- orthorhombic In3PSb2 in Imm2, under uniaxial strain of +0.75% in the [100] direction: PBEsol strain energy Es 0.343 meV atom⁻¹, uniaxial tensile stress (negative in compression) 0.472 GPa
- rhombohedral PbSnZr2O6 in R3m: PBEsol formation energy -2.57 eV atom⁻¹
- trigonal CrTiNbN3 in P-3m1, ordered P-3m1 structure with 0% unlike-atom pairs: MS2 net magnetic moment μ 0.36 Bohr magnetons per atom
- monoclinic InGaS3 in C2/m, (100) in-plane biaxial strain of -2%: PBE0@PBE calculated band gap 2.51 eV; vs lab value: unstrained InGaS3 (P61): band gap 2.73 eV (imaging spectroscopic ellipsometry)